Computed values

[AM05] Sr2FeCuO6 (space group R-3): average DOS within approximately ±0.2 eV of the Fermi level = 0.501 states/eV per atom, spin polarization near the Fermi level = -33.61 %, maximum atom-resolved spin moment = 2.404 μB
[DFT-PBEsol] CdAs2 (space group I4_122, no. 98), (001) biaxial strain, ε = -1%: strain perpendicular to the (001) plane = 0.835 %
[PET-OMat-S (machine-learned potential)] MnP-type WP, (010) biaxial strain, ε = -1%: volume = 14.5 Å^3/atom [experiment: unstrained WP (Pnma): volume 14.39 Å³/atom (diffraction)]
[DFT-PBEsol] NbTi2C2N (space group P3m1, no. 156): average DOS within approximately ±0.2 eV of the Fermi level = 0.341 states/eV per atom, G_VRH = 198.1 GPa, modulus of elasticity (Hill average) = 483.4 GPa, C11 = 544.3 GPa, C12 = 140.0 GPa, C13 = 177.8 GPa